Calculated properties

* Ba3Al2S6 in C2/c: r2SCAN+rVV10 shifted to the HSE06 gap zero-frequency electronic refractive index 2.13, high-frequency dielectric constant ε_∞ 4.53, n(589 nm) 2.20, zero-frequency electronic birefringence Δn(0) 0.052, birefringence Δn at 589 nm 0.059, V_d 22
* Cs2AgMnS4 in Fddd: r2SCAN+rVV10 shifted to the HSE06 gap zero-frequency electronic refractive index 2.57, high-frequency dielectric constant ε_∞ 6.59, n(589 nm) 2.74, zero-frequency electronic birefringence Δn(0) 0.325, birefringence Δn at 589 nm 0.928, direct absorption onset at α = 1 μm⁻¹ 1.08 eV
* Cs3La2NpS6 in C2/m: r2SCAN+rVV10 shifted to the HSE06 gap zero-frequency electronic refractive index 2.19, high-frequency dielectric constant ε_∞ 4.79, n(589 nm) 2.44, zero-frequency electronic birefringence Δn(0) 0.151, birefringence Δn at 589 nm 0.389, direct absorption onset at α = 1 μm⁻¹ 2.03 eV
* Rb3Tl3CrCl8 in C2/m: r2SCAN+U+rVV10 shifted to the HSE06 gap zero-frequency electronic refractive index 1.70, high-frequency dielectric constant ε_∞ 2.87, n(589 nm) 1.72, zero-frequency electronic birefringence Δn(0) 0.037, birefringence Δn at 589 nm 0.040, V_d 34
* LaAgO2 in R-3m: r2SCAN shifted to the HSE06 gap zero-frequency electronic refractive index 2.07, high-frequency dielectric constant ε_∞ 4.28, n(589 nm) 2.15, zero-frequency electronic birefringence Δn(0) 0.071, birefringence Δn at 589 nm 0.095, V_d 18
* Rb2UZrO6 in Fm-3m: r2SCAN shifted to the HSE06 gap zero-frequency electronic refractive index 2.06, high-frequency dielectric constant ε_∞ 4.26, n(589 nm) 2.13, V_d 23, direct absorption onset at α = 1 μm⁻¹ 4.33 eV, theoretical absorption threshold measured from the band-gap energy 0.56 eV
* CuGeTeO6 in C2/c: r2SCAN shifted to the HSE06 gap zero-frequency electronic refractive index 1.95, high-frequency dielectric constant ε_∞ 3.82, n(589 nm) 2.00, zero-frequency electronic birefringence Δn(0) 0.027, birefringence Δn at 589 nm 0.018, V_d 25
* Rb2KBi2Cl9 in P321: r2SCAN shifted to the HSE06 gap + spin-orbit coupling zero-frequency electronic refractive index 1.90, high-frequency dielectric constant ε_∞ 3.60, n(589 nm) 2.00, zero-frequency electronic birefringence Δn(0) 0.000, birefringence Δn at 589 nm 0.003, V_d 10
* BaAl2Sb2O7 in R32: r2SCAN shifted to the HSE06 gap zero-frequency electronic refractive index 1.82, high-frequency dielectric constant ε_∞ 3.29, n(589 nm) 1.86, zero-frequency electronic birefringence Δn(0) 0.085, birefringence Δn at 589 nm 0.101, V_d 26
* KAlGe3O8 in Cm: r2SCAN shifted to the HSE06 gap zero-frequency electronic refractive index 1.80, high-frequency dielectric constant ε_∞ 3.25, n(589 nm) 1.82, zero-frequency electronic birefringence Δn(0) 0.054, birefringence Δn at 589 nm 0.055, V_d 61
* Li2Sr3Zn2P4 in P-3m1: r2SCAN shifted to the HSE06 gap zero-frequency electronic refractive index 2.79, high-frequency dielectric constant ε_∞ 7.80, n(589 nm) 3.17, zero-frequency electronic birefringence Δn(0) 0.037, birefringence Δn at 589 nm 0.053, direct absorption onset at α = 1 μm⁻¹ 2.25 eV
* CsTiSbO4 in P2_1/m: r2SCAN+rVV10 shifted to the HSE06 gap zero-frequency electronic refractive index 1.93, high-frequency dielectric constant ε_∞ 3.74, n(589 nm) 1.99, zero-frequency electronic birefringence Δn(0) 0.098, birefringence Δn at 589 nm 0.113, V_d 23
* KAsF6 in R-3: r2SCAN shifted to the HSE06 gap zero-frequency electronic refractive index 1.41, high-frequency dielectric constant ε_∞ 1.99, n(589 nm) 1.42, zero-frequency electronic birefringence Δn(0) 0.008, birefringence Δn at 589 nm 0.008, V_d 110
* Rb2Ti(IO3)6 in R-3: r2SCAN shifted to the HSE06 gap zero-frequency electronic refractive index 2.01, high-frequency dielectric constant ε_∞ 4.05, n(589 nm) 2.08, zero-frequency electronic birefringence Δn(0) 0.053, birefringence Δn at 589 nm 0.048, V_d 21
* CoSiF6 in R-3: r2SCAN+U shifted to the HSE06 gap zero-frequency electronic refractive index 1.44, high-frequency dielectric constant ε_∞ 2.06, n(589 nm) 1.44, zero-frequency electronic birefringence Δn(0) 0.004, birefringence Δn at 589 nm 0.004, V_d 110
* K2NiTe2 in Immm: r2SCAN+rVV10 shifted to the HSE06 gap zero-frequency electronic refractive index 2.42, high-frequency dielectric constant ε_∞ 5.88, n(589 nm) 2.71, zero-frequency electronic birefringence Δn(0) 0.740, birefringence Δn at 589 nm 1.116, direct absorption onset at α = 1 μm⁻¹ 2.71 eV
* Pd2Se3 in Cmcm: r2SCAN+rVV10 shifted to the HSE06 gap zero-frequency electronic refractive index 3.50, high-frequency dielectric constant ε_∞ 12.3, n(589 nm) 4.19, zero-frequency electronic birefringence Δn(0) 0.317, birefringence Δn at 589 nm 1.823, direct absorption onset at α = 1 μm⁻¹ 1.42 eV
* SrEuCu2S2F2 in P4mm: r2SCAN shifted to the HSE06 gap zero-frequency electronic refractive index 2.23, high-frequency dielectric constant ε_∞ 4.95, n(589 nm) 2.34, zero-frequency electronic birefringence Δn(0) 0.121, birefringence Δn at 589 nm 0.165, direct absorption onset at α = 1 μm⁻¹ 2.76 eV
* Ba10CuZn4W5O30 in C2/m: r2SCAN shifted to the HSE06 gap zero-frequency electronic refractive index 2.04, high-frequency dielectric constant ε_∞ 4.15, n(589 nm) 2.07, zero-frequency electronic birefringence Δn(0) 0.028, birefringence Δn at 589 nm 0.034, V_d 40
* Na2B2S7 in C2/c: r2SCAN shifted to the HSE06 gap zero-frequency electronic refractive index 2.15, high-frequency dielectric constant ε_∞ 4.63, n(589 nm) 2.23, zero-frequency electronic birefringence Δn(0) 0.299, birefringence Δn at 589 nm 0.351, V_d 20
* Hg5At2 in C2/m: r2SCAN shifted to the HSE06 gap + spin-orbit coupling zero-frequency electronic refractive index 4.14, high-frequency dielectric constant ε_∞ 17.1, n(589 nm) 3.73, zero-frequency electronic birefringence Δn(0) 1.061, birefringence Δn at 589 nm 0.252, direct absorption onset at α = 1 μm⁻¹ 0.70 eV
* BaPd2O3 in I4_1/amd: r2SCAN shifted to the HSE06 gap zero-frequency electronic refractive index 2.35, high-frequency dielectric constant ε_∞ 5.51, n(589 nm) 2.48, zero-frequency electronic birefringence Δn(0) 0.206, birefringence Δn at 589 nm 0.287, V_d 12
* Li2Dy2ZrS6 in C2/m: r2SCAN shifted to the HSE06 gap zero-frequency electronic refractive index 2.44, high-frequency dielectric constant ε_∞ 5.94, n(589 nm) 2.62, zero-frequency electronic birefringence Δn(0) 0.180, birefringence Δn at 589 nm 0.234, direct absorption onset at α = 1 μm⁻¹ 3.18 eV
* β-GaS in P63/mmc: r2SCAN+rVV10 shifted to the HSE06 gap zero-frequency electronic refractive index 2.49, high-frequency dielectric constant ε_∞ 6.21, n(589 nm) 2.63, zero-frequency electronic birefringence Δn(0) 0.048, birefringence Δn at 589 nm 0.021, direct absorption onset at α = 1 μm⁻¹ 2.91 eV; vs observed: refractive index 2.715 (at 633 nm), electronic permittivity 6.54 (beta, hexagonal layered, single crystal, in the basal plane, 300 K, refractive index dispersion from transmission and reflection)
* Ba7BrClF12 in P-6: r2SCAN shifted to the HSE06 gap zero-frequency electronic refractive index 1.62, high-frequency dielectric constant ε_∞ 2.64, n(589 nm) 1.64, zero-frequency electronic birefringence Δn(0) 0.004, birefringence Δn at 589 nm 0.004, V_d 66
* K2CrF5 in C2/c: r2SCAN+U shifted to the HSE06 gap zero-frequency electronic refractive index 1.45, high-frequency dielectric constant ε_∞ 2.11, n(589 nm) 1.46, zero-frequency electronic birefringence Δn(0) 0.019, birefringence Δn at 589 nm 0.020, V_d 78
* RbK2TaSe4 in I-42m: r2SCAN+rVV10 shifted to the HSE06 gap zero-frequency electronic refractive index 2.14, high-frequency dielectric constant ε_∞ 4.56, n(589 nm) 2.29, zero-frequency electronic birefringence Δn(0) 0.002, birefringence Δn at 589 nm 0.003, V_d 8.0
* CoMnB2O5 in P-1: r2SCAN+U shifted to the HSE06 gap zero-frequency electronic refractive index 1.75, high-frequency dielectric constant ε_∞ 3.07, n(589 nm) 1.77, zero-frequency electronic birefringence Δn(0) 0.084, birefringence Δn at 589 nm 0.089, V_d 52
* KCuTe in P-6m2: r2SCAN+rVV10 shifted to the HSE06 gap zero-frequency electronic refractive index 2.47, high-frequency dielectric constant ε_∞ 6.12, n(589 nm) 2.81, zero-frequency electronic birefringence Δn(0) 0.580, birefringence Δn at 589 nm 0.914, direct absorption onset at α = 1 μm⁻¹ 1.78 eV
* La7VO7Se5 in Cmcm: r2SCAN shifted to the HSE06 gap zero-frequency electronic refractive index 2.27, high-frequency dielectric constant ε_∞ 5.17, n(589 nm) 2.38, zero-frequency electronic birefringence Δn(0) 0.112, birefringence Δn at 589 nm 0.155, direct absorption onset at α = 1 μm⁻¹ 2.35 eV
* Cs3Te2S in P-62m: r2SCAN+rVV10 shifted to the HSE06 gap zero-frequency electronic refractive index 2.01, high-frequency dielectric constant ε_∞ 4.03, n(589 nm) 2.14, zero-frequency electronic birefringence Δn(0) 0.406, birefringence Δn at 589 nm 0.570, direct absorption onset at α = 1 μm⁻¹ 3.22 eV
* MgRuSbO6 in P4_2nm: r2SCAN shifted to the HSE06 gap zero-frequency electronic refractive index 2.36, high-frequency dielectric constant ε_∞ 5.58, n(589 nm) 2.62, zero-frequency electronic birefringence Δn(0) 0.150, birefringence Δn at 589 nm 0.071, direct absorption onset at α = 1 μm⁻¹ 2.13 eV